Calculated properties

Formula; Symmetry; System; Theory; Remark; Result; measured
Cl6CsFeMn; P312; -; HSE06 hybrid DFT; not the ground state; largest local spin magnetic moment μ_spin 4.627 μ_B; -
As2Mo; Cmc2_1; -1% biaxial strain in the (001) plane; DFT (PBEsol); -; "average DOS within approximately ±0.2 eV of the Fermi level 0.196 states/eV per atom; strain energy 3.258 meV/atom; mean in-plane stress (negative in compression) -3.071 GPa"; -
SnPtS4; P-4m2; -; HSE06 hybrid DFT; -; relative energy vs. Imma ordering -1.844 meV/atom; -
F6MgMnRb2; P4/mmm; +1.5% biaxial strain in the (001) plane, other dimensions held; HSE06 hybrid DFT; not the ground state; "largest local spin magnetic moment μ_spin 4.656 μ_B; strain energy 2.566 meV/atom; mean in-plane stress (negative in compression) 2.251 GPa"; -
Co3Ni; I4/mmm; +2% uniaxial strain along [110], other dimensions held; r2SCAN meta-GGA; -; net magnetization 1.5 μ_B/atom; -
chalcopyrite BCuSe2; -; -; DFT (PBEsol); -; "directionally averaged hole effective mass (harmonic mean) 0.333 m_e; median optical excitation energy 4.488 eV"; -
MnO5Se; C2/c; -; r2SCAN meta-GGA; -; net magnetization 0.4 μ_B/atom; -
Sb4Te7Zn; P-3m1; -; HSE06 hybrid DFT; -; computed minimum direct energy gap 0.450 eV; -
Ag3CrPt4; I4/mmm; -; MACE-MPA-0 (machine-learned potential); -; lowest optical-branch frequency at the BZ center (negative for an imaginary mode) 63.90 cm⁻¹; -
Hg3Zn2S5; R3m; -1% biaxial strain in the (11-20) plane; HSE06 hybrid DFT; -; "computed minimum direct energy gap 1.029 eV; strain energy 1.665 meV/atom; mean in-plane stress (negative in compression) -1.071 GPa"; -
Ni2SiO4; Fd-3m; at 10 GPa; HSE06 hybrid DFT; -; V/N 9 Å^3/atom; Ni2SiO4 (Fd-3m) at ambient pressure: volume 9.30 Å³/atom (293 K, diffraction)
La2MnIr3P4; P-4m2; -; HISS; -; average DOS within approximately ±0.2 eV of the Fermi level 0.256 states/eV per atom; -
Cu3LiTe4Zr; P-43m; -; AM05; -; computed minimum direct energy gap 1.713 eV; -
AlCrGa2Rh4; P4/mmm; -; r2SCAN meta-GGA; -; heat of formation -0.7 eV atom⁻¹; -
In3La2S6Y; C2/m; +1.5% biaxial strain in the (010) plane; r2SCAN meta-GGA; doubtful; m_e* 0.99 m_e; -
Pd2Ta5V; P-4m2; -; MACE-MPA-0 (machine-learned potential); -; "arithmetic mean of the Voigt and Reuss shear moduli 75.24 GPa; Hill-averaged Young's modulus 201.3 GPa; c11 340.2 GPa; c12 134.6 GPa; c13 138.9 GPa; c33 356.1 GPa"; -